We ran LDA on B5AlN4P2 (R3, rhombohedral) (+1% equibiaxial strain in (0001), other strain components zero) and found that its calculated minimum direct energy gap is 2.517 eV.

When SrGeSb2O8 (C2/m, monoclinic) is calculated with HSE06, the calculated minimum direct energy gap is 3.585 eV.

We ran B1WC on AgHg2GaSe2S2 (P1, triclinic) and found that its calculated minimum direct energy gap is 0.865 eV.

Experimentally, Mg2Si (Fm-3m) has a smallest direct gap of 2.17 eV (roughly, at 77 K, by reflectivity). We ran HSE06@PBE on β-magnesium silicide and found that its calculated minimum direct energy gap is 2.551 eV.

When Rb3Na6SbAs2O12 (I222, orthorhombic) is calculated with PBEsol, the calculated minimum direct energy gap is 2.986 eV.

In experiments on unstrained ZrTiO4 (alloy, Pbcn), the band gap is 3.65 eV (diffuse reflectance at room temperature). We ran evGW0@r2SCAN on ZrTiO4 (P-421m) (+2% uniaxial strain along [001]) and found that its calculated minimum direct energy gap is 4.377 eV.

When Cs2LaYO4 (P2/m) is calculated with SCAN0, the calculated minimum direct energy gap is 4.630 eV and the median energy of optical excitations is 11.77 eV.

As measured, unstrained ScCuO2 (3-layer polytype, R-3m) has an optical gap of 3.88 eV (powder, UV-vis absorption spectra). We ran PBEsol on 2H-ScCuO2 (P6_3/mmc, hexagonal) ([1-100]–[11-20] shear strain: +1.2%) and found that its calculated minimum direct energy gap is 2.297 eV.

When MgAg2SnS4 (I222, orthorhombic) is calculated with HSE06, the calculated minimum direct energy gap is 2.857 eV.

We ran HSE06 on CdZn2O3 (P3m1, trigonal) and found that its calculated minimum direct energy gap is 1.113 eV.

We ran DD-PBE0 on La2Si2O7 (lanthanum disilicate) (C2/m, monoclinic) and found that its calculated minimum direct energy gap is 7.497 eV.

When MgCd2Zn2O5 (P1, triclinic) (-3% biaxial strain parallel to (001)) is calculated with GAM, the calculated minimum direct energy gap is 0.809 eV.

We ran HSE06 on B2PSb (I-42d, tetragonal) (lattice fixed to that of B2PAs) and found that its calculated minimum direct energy gap is 1.512 eV, its shear modulus (VRH average) is 150.7 GPa, its Hill-averaged Young's modulus is 371.6 GPa, its elastic constant C11 is 380.3 GPa, its elastic constant C12 is 158.2 GPa and its elastic constant C13 is 158.4 GPa.

We ran LDA on C6H5IN2 (P-1, triclinic) and found that its calculated minimum direct energy gap is 1.262 eV.

When Cs3RbOBr2 (Immm, orthorhombic) is calculated with r2SCAN, the calculated minimum direct energy gap is 0.934 eV.

We ran HLE16 on PbHfSe3 (Pm-3m, cubic) and found that its calculated minimum direct energy gap is 1.118 eV.